DFT results

compound	symmetry	method	atomic volume [Å3/atom]	measured
MgO4W	Pbcn, orthorhombic	r2SCAN	11.3	MgO4W (P2/c): volume 10.98 Å³/atom (diffraction)